DFT results

We ran HSE06 on a sheet of HfMoTe4 (+0.8% biaxial strain in its plane) and found that its calculated energy gap is 0.00 eV.
We ran PBE on As3GaSc2 [Cmcm, #63] (at 6 GPa) and found that its atomic volume is 22.8 Å3/atom.
When C5Ta4W [R-3m, #166] (biaxially strained by +1.5% in the (0001) plane) is calculated with PBE, the unit cell dimension a is 3.201 angstrom, the c-axis length is 38.12 angstrom, the ρ_calc is 14.25 g/cm3, the average nearest-neighbor distance is 2.238 angstrom, the minimum distance from C to its nearest neighbors is 2.220 angstrom and the distance from carbon to the furthest atom in its first coordination sphere is 2.258 angstrom.
When RbVCl3 [P63/mmc] is calculated with PBE, the net magnetization is 0.60 μB/atom.
When C2TaTi [Pmmn, #59] is calculated with r2SCAN+SOC, the calculated energy gap is 0.00 eV.
When O6Ti2Zr [C2, #5] (+1.5% equibiaxial strain in (100), other strain components zero) is calculated with LDA, the average electron effective mass is 1.12 m_0.
We ran r2SCAN on Al2Cu3S6 [R3, #146] and found that its ρ_calc is 3.428 g/cm3, its average nearest-neighbor distance is 2.228 angstrom, its unit cell dimension a is 6.349 angstrom, its c-axis length is 18.19 angstrom and its average Cu-site bond length (4 nearest neighbors) is 2.257 angstrom.
When NaLiNb2O6 [R3] (+3% biaxial strain in the (11-20) plane) is calculated with PBEsol, the calculated lowest direct bandgap is 3.870 eV.
When Al2BN3 [P3m1, #156] (at 12 GPa) is calculated with HSE06@PBE, the calculated lowest direct bandgap is 5.462 eV.
As measured, unstrained HgLi (Pm-3m) has a volume of 17.76 Å³/atom (diffraction). We ran rVV10 on CsCl-type HgLi (+0.75% axial strain in the [110] direction) and found that its atomic volume is 19.1 Å3/atom.
We ran PBE on a free-standing 2D crystal of Mo3S8W and found that its conduction band minimum below the vacuum level is 4.22 eV.
We ran PBEsol on Br2ClIIn2K2 [P4mm, #99] (remark: doubtful) and found that its average electron effective mass is 0.34 m_0.
We ran MACE-MPA-0 (machine-learned potential) on GeMg2O6Ti [R3, #146] (biaxially strained by +0.8% in the (0001) plane) and found that its atomic volume is 10.5 Å3/atom.
When MgO4Sn3 [P4mm, #99] is calculated with rev-vdW-DF2, the atomic volume is 17.9 Å3/atom.
When NbO6Rb2Ta [Pmm2, #25] is calculated with PBEsol, the atomic volume is 16.0 Å3/atom.
Measurements on ITl (Cmcm) find a band gap of 2.79 eV. When ITl [Fm-3m, #225] is calculated with optB88-vdW, the calculated energy gap is 2.04 eV.